Computed values

dimorphite (tetraarsenic trisulfide) was studied in BEEF-vdW, where its lattice constant a equals 9.767 Å, its lattice constant b equals 9.036 Å and its lattice constant c equals 10.811 Å. Measurements on As4S3 (Pnma) find a = 11.21, b = 9.9, c = 6.58 Å (diffraction, on the paper's own axes).